HfTi3CN3 [P4/mmm] | SevenNet-l3i5 (machine-learned potential) | volume 10 Å³ per atom
MgScSi2 [P4/mmm] | DFT-HSE06 | lowest optical phonon at the zone centre (negative if imaginary) 146.6 cm⁻¹
Sc2Co [I4/mcm] | PET-OMat-S (machine-learned potential) | formation energy -0.3 eV per atom [measured: formation enthalpy -80.2 kJ/mol, or -0.277 eV per atom (give or take 0.02, by direct synthesis calorimetry)]
ZnLi2Sc3 [P4/mmm] | DFT (LDA) | volume 19 Å³ per atom